{"compound": "CuF3", "space_group": "Im-3", "method": "r²SCAN", "V/N [Å^3/atom]": 12}
{"compound": "Sm-type Y", "space_group": "R-3m", "method": "r²SCAN", "V/N [Å^3/atom]": 33, "measured": "Y (P63/mmc): volume = 33.01 Å³/atom (diffraction)"}
{"compound": "Cu2FeO5B", "space_group": "P1, no. 1", "method": "r2SCAN+U", "V/N [Å^3/atom]": 10}
{"compound": "RhCr2C", "space_group": "R3m, no. 160", "method": "r²SCAN", "V/N [Å^3/atom]": 11}
{"compound": "RhV2Nb3", "space_group": "Cmmm, no. 65", "method": "r²SCAN", "V/N [Å^3/atom]": 16}
{"compound": "InK3Sb2", "space_group": "Ibam, no. 72", "method": "r2SCAN+rVV10", "V/N [Å^3/atom]": 39}
{"compound": "La2SbSe5", "space_group": "Pbam, no. 55", "method": "r2SCAN+rVV10", "V/N [Å^3/atom]": 26}
{"compound": "WK3N3", "space_group": "Cmcm, no. 63", "method": "r²SCAN", "V/N [Å^3/atom]": 20}
{"compound": "CaGa2Se4O12", "space_group": "P-1, no. 2", "method": "r²SCAN", "V/N [Å^3/atom]": 13}
{"compound": "C13H14ClNO2S2", "space_group": "P21, no. 4", "method": "r2SCAN+rVV10", "V/N [Å^3/atom]": 11}
{"compound": "BiHP4O12", "space_group": "P-1, no. 2", "method": "r²SCAN", "V/N [Å^3/atom]": 13, "measured": "volume = 12.54 Å³/atom (diffraction)"}
{"compound": "PrPS", "space_group": "Pnma", "method": "r²SCAN", "V/N [Å^3/atom]": 23}